Formula, Space group, Theory, Result, expt.
Bi2CdAu2Cs2, C2/m, r2SCANh, calculated least direct gap 2.25 eV; calculated band gap with spin-orbit coupling 1.66 eV; density 6.09 g/cm³; energy above competing phases 33 meV/atom, -
Ti2SnO6, P63/mcm, r2SCAN+rVV10, magnetic moment 0.0 μB per atom, -
WZrCaN4, P-1, r2SCAN, formation energy -1.3 eV per atom, -
Sc2BiF3, P-1, r2SCAN+rVV10, calculated band gap 0.0 eV, -
FeKO2, Fdd2, r2SCAN, bulk modulus 53 GPa, -
NiSbAs, Cc, r2SCAN, formation energy -0.1 eV per atom, -
rock-salt ScSb, Fm-3m, PBEsol, magnetic moment 0.0 μB per atom, -
2H-MnBaO3, P63/mmc, r2SCAN+U, largest atomic moment 2.54 μB; magnetisation 0.00 T; lead of parallel spins over the best other order -106 meV per magnetic atom, "ordered moment 1.31 μB (for Mn, 1.7 K, neutron powder diffraction)"
WMo3N6, Cm, r2SCAN, volume 11 Å³ per atom, -
SnSrO, P4/mmm, r2SCAN, density 5.54 g/cm³; energy above competing phases 287 meV/atom; cohesive energy 4.33 eV/atom; states at Fermi level 0.30 per eV per atom, -
LiNaS, P-62m, r2SCAN+rVV10, volume 17 Å³ per atom, -
BiCo3, Cmcm, r2SCAN+rVV10, volume 16 Å³ per atom, -
MoGa2As4, P-6m2, r2SCAN, bulk modulus 76 GPa, -
GeB2Se5, I41/a, r2SCAN+rVV10, calculated band gap 2.0 eV, -
IrV2O7, Cmmm, r2SCAN+rVV10, formation energy -1.9 eV per atom, -
CoK3O2, Pnma, HSE06, calculated least direct gap 2.92 eV, -